## ordered In₀.₅Al₀.₅P in Cm
HSE06@PBE results
calculated E_gap: 2.2 eV
observed: In0.5Al0.5P (alloy, F-43m): smallest direct gap 2.69 eV (film, 5 K)

## ordered PbS₀.₅Se₀.₅ in R-3m, at 2 GPa
MACE-MPA-0 (machine-learned potential) results
lowest Γ-point phonon frequency excluding acoustic modes (imaginary reported as negative): 51.10 cm-1